Simulation summary

We ran PET-OMat-S+D3(BJ) (machine-learned potential) on BiSb3S3Te3 [Cm] and found that its lowest zone-center optical phonon frequency (negative if imaginary) is 35.22 cm⁻¹. When a (001) slab of LaMnSi2 [Cmcm] (slab thickness = 4.0 Å) is calculated with r²SCAN+rVV10, the total magnetic moment per atom is 0.96 μ_B/atom. We ran PBE+D3 on a nanosheet of In2Ga4SeS5 [Cm] (number of layers: 1) and found that its computed energy gap is 1.85 eV. We ran GGA-PBE on an In atom occupying a Si lattice site (In_{Si}) in HfSiC2 [R3m] (1/7 substitution) (remark: doubtful) and found that its total spin magnetic moment of the cell is 0.285 μ_B and its maximum local spin moment is 0.022 μ_B. When L12 Pd3Fe is calculated with LDA (VWN), the total magnetic moment per atom is 1.07 μ_B/atom. Experimentally, it has a saturation moment per atom of 1.147 μB (experimental moment per unit cell). We ran GGA-PBEsol on a neutral N-site vacancy (V_{N}) (site 1 of 2) in ScAlN2 [Pna21] (32-site supercell) and found that its total spin magnetic moment of the cell is 0.999 μ_B and its maximum local spin moment is 0.101 μ_B. When a (11-20) slab of GaAlN2 [P3m1] (slab thickness = 7.9 Å) is calculated with PET-OMat-S (machine-learned potential), the surface formation energy is 1.96 J m-2. When a (110)-oriented film of MgCd (approx. thickness 8 Å, Ca instead of the outermost Cd) is calculated with GGA-PBE, the work function is 2.50 eV. We ran LDA on Zn4Te3Se [Amm2] and found that its reciprocal of the direction-averaged inverse hole effective mass is 0.189 m₀. When the (10-10) surface of Nb2CN [R-3m] (3.6 Å film) is calculated with LDA, the mean nearest-neighbour distance is 2.048 angstrom, the slab thickness between the outermost nuclei is 2.224 angstrom and the min. internuclear distance is 1.986 angstrom. When neutral antisite As on the Al sublattice (As_{Al}) (site 2 of 2) in In2Al2BAs5 [P1] (30-site supercell) is calculated with GGA-PBEsol, the mean radial shift ⟨Δr⟩ of the defect's first neighbours (negative if inward) is 0.106 angstrom and the maximum host-atom displacement Δr_max is 0.241 angstrom. We ran GGA-PBEsol on zirconium silicon telluride [P4/nmm] and found that its length of lattice vector a is 3.720 angstrom, its cell parameter along the c axis is 8.925 angstrom, its theoretical density is 6.639 g/cm3, its mean nearest-neighbour distance is 2.778 angstrom and its min. internuclear distance is 2.630 angstrom. Experimentally, it has a = 3.697 Å (tetragonal) and a density of 6.309 g/cm³ (tetragonal, X-ray density from lattice parameters). When a (11-20) slab of Ir2Pd2GeSi [P3m1] (slab thickness = 4.1 Å) is calculated with GGA-PBE, the D(E) averaged from about 0.2 eV below to about 0.2 eV above EF is 0.809 states/eV per atom. When the (110) surface of zinc-blende InSb [F-43m] (13.8 Å film) is calculated with GGA-PBEsol, the surface formation energy is 0.44 J m-2. When Zn substituting for Ni in C15 LaNi2 [Fd-3m] (1 in 16) is calculated with GGA-PBE, the D(E) averaged from about 0.4 eV below to about 0.4 eV above EF is 0.735 states/eV per atom. We ran optB88-vdW on a neutral interstitial Cu atom (Cu_{i}) in WMoS4 [P-6m2] (24-atom supercell at +3% equibiaxial strain parallel to (0001), pure elements as reservoirs) (remark: doubtful: it includes the strain energy of another functional's geometry) and found that its formation energy E_f is 1.65 eV. We ran r²SCAN on a Sn atom occupying an Al lattice site (Sn_{Al}) in aluminium nitride (1/24 substitution) and found that its total spin magnetic moment of the cell is 0.998 μ_B and its maximum local spin moment is 0.181 μ_B. We ran GGA-PBEsol on a (100) slab of FeSeS [Pmn21] (slab thickness = 6.9 Å) (remark: doubtful) and found that its computed energy gap is 0.00 eV. We ran SevenNet-l3i5 (machine-learned potential) on a neutral Si-site vacancy (V_{Si}) in FeSi-type osmium monosilicide [P213] (32-atom supercell, Os-rich conditions) and found that its formation energy E_f is 1.45 eV. We ran rVV10 on a Sb atom occupying a Pt lattice site (Sb_{Pt}) in SnPtS4 [P-3m1] (1/4 substitution) and found that its length of lattice vector a is 3.702 angstrom, its cell parameter along the c axis is 11.05 angstrom, its ⟨d⟩ from the doped site to its 6 NNs is 2.645 angstrom and its ΔV/V (per-atom volumes) is 2.511 %. When a (11-20) slab of AlHfN2F [P-6m2] (slab thickness = 11.6 Å) is calculated with revPBE (remark: doubtful: it includes the strain energy of another functional's geometry), the surface formation energy is 0.91 J m-2. We ran HSE on Sc2Au2SnGe [P-4m2] and found that its computed energy gap is 0.41 eV. When Ga4AsPSb2 [Pm] is calculated with HSE06+D3(BJ)-ATM (remark: doubtful: it includes the strain energy of another functional's geometry), the enthalpy of mixing ΔH_mix from the Pmc21 end members Ga2AsSb and Ga2PSb is 2.706 meV atom⁻¹. When a (001) slab of Ruddlesden-Popper dibarium stannate [I4/mmm] (slab thickness = 19.9 Å) is calculated with vdW-DF-cx, the EA is 1.20 eV.